Calculated properties

- AgCoTi (I4mm): r2SCAN meta-GGA mean atomic volume 14.4 Å³ per atom
- Al$_{2}$BInN$_{4}$ (P$\bar{4}$2m), biaxially strained by +3% in the (001) plane: PBEsol+D3(BJ) mean atomic volume 10.4 Å³ per atom
- OsSb$_{2}$ (osmium diantimonide) (Pnnm): SevenNet-l3i5 (machine-learned potential) mean atomic volume 22.0 Å³ per atom [observed: volume 20.95 Å³/atom (diffraction)]
- ordered WSe$_{1.5}$Te$_{0.5}$ (P3m1), biaxially strained by -3% in the (0001) plane: optB88-vdW mean atomic volume 21.8 Å³ per atom
- LuO$_{4}$W (P2/c), at p = 5 GPa: DFT (PBEsol) mean atomic volume 11.3 Å³ per atom
- BaCoS2O8 (C2/m): HSE06 hybrid DFT mean atomic volume 14.2 Å³ per atom
- AlCu$_{2}$Ti (P4/mmm): DFT (PBEsol) mean atomic volume 13.5 Å³ per atom [observed: AlCu2Ti (Fm-3m): volume 13.66 Å³/atom (diffraction)]
- Al$_{2}$O$_{8}$PbSi$_{2}$ (P$\bar{3}$): DFT-LDA mean atomic volume 13.4 Å³ per atom
- Cd4SiGeO8 (F-43m): r2SCAN meta-GGA mean atomic volume 12.1 Å³ per atom
- Ga$_{2}$Mg$_{3}$Rh (Immm): HSE06 hybrid DFT (remark: doubtful: it relaxed to a cell whose proportions differ from the given one's by over 8%) mean atomic volume 18.0 Å³ per atom
- ClSbSe (R3m): vdW-DF mean atomic volume 32.4 Å³ per atom
- TaVSi2As2 (P4mm): optB88-vdW mean atomic volume 15.7 Å³ per atom
- BaN$_{3}$V (Cmcm), at p = 8 GPa: PET-MAD-S 1.6 (machine-learned potential) mean atomic volume 14.5 Å³ per atom
- zinc-blende cadmium sulphide, under uniaxial strain of +2% in the [001] direction: r2SCAN meta-GGA mean atomic volume 25.5 Å³ per atom [observed: unstrained CdS (F-43m): volume 24.81 Å³/atom (diffraction)]
- RbRhS2 (R-3m): r2SCAN meta-GGA mean atomic volume 21.1 Å³ per atom
- CsAgH2I4 (I422): r2SCAN+D4 mean atomic volume 33.6 Å³ per atom
- 1T-hafnium diselenide: PET-OMat-S+D3(BJ) (machine-learned potential) mean atomic volume 24.3 Å³ per atom
- C49 hafnium digermanide, biaxially strained by -1.5% in the (001) plane: DFT (PBEsol) mean atomic volume 17.1 Å³ per atom [observed: unstrained HfGe2 (Cmcm): volume 18.03 Å³/atom (diffraction)]
- NaHS (I4/m), +2.4% biaxial strain in the (001) plane: PBEsol+D3 mean atomic volume 16.5 Å³ per atom
- Hg2CdSeTe2 (Cm): Stillinger-Weber (force field) mean atomic volume 31.8 Å³ per atom
- Sr2Cu2HfSe5 (C2/m): DFT (PBEsol) mean atomic volume 22.4 Å³ per atom
- Cu₆Y₂B (Fm3̄m): HSE06 hybrid DFT mean atomic volume 15.3 Å³ per atom
- ordered Cd$_{0.25}$Zn$_{0.75}$S (P3m1): PET-MAD-S 1.6 (machine-learned potential) mean atomic volume 20.9 Å³ per atom
- HfO$_{8}$Si$_{3}$ (Immm): PET-OMAD-S (machine-learned potential) mean atomic volume 9.0 Å³ per atom
- SrGeF$_{6}$ (strontium hexafluorogermanate) (Fm$\bar{3}$m): r2SCAN+SOC mean atomic volume 18.6 Å³ per atom
- Cl$_{6}$InScTl$_{2}$ (R3), under uniaxial strain of +1.5% in the [1$\bar{1}$00] direction: MACE-MPA-0 (machine-learned potential) mean atomic volume 34.1 Å³ per atom
- AgSn$_{2}$ (Fm$\bar{3}$m), biaxially strained by -0.8% in the (111) plane: r2SCAN meta-GGA mean atomic volume 25.6 Å³ per atom
- TiMoSSe3 (P3m1): r2SCAN+D3(BJ) mean atomic volume 20.5 Å³ per atom
- Al$_{2}$Cs$_{2}$P$_{2}$S (C2/m), biaxially strained by -1% in the (001) plane: HSE12s+SOC mean atomic volume 27.5 Å³ per atom
- Cs$_{2}$HgTe$_{2}$ (I4/mmm): r2SCAN+D3(BJ) mean atomic volume 55.6 Å³ per atom
- AsCsK$_{2}$ (Fm$\bar{3}$m): DFT (PBEsol) mean atomic volume 34.6 Å³ per atom
- AgAl$_{3}$Ti$_{2}$ (Cmmm): DFT-LDA mean atomic volume 15.3 Å³ per atom